EuSnF7 (P21): theory against experiment

### Volume
| source | value | notes |
|---|---|---|
| measured | 15.08 Å³/atom | 293 K, diffraction |
| r2SCAN meta-GGA | 15.55 Å³/atom | calculated |
| DFT (PBEsol) | 15.72 Å³/atom | calculated |
| SevenNet-l3i5 (machine-learned potential) | 16.34 Å³/atom | calculated |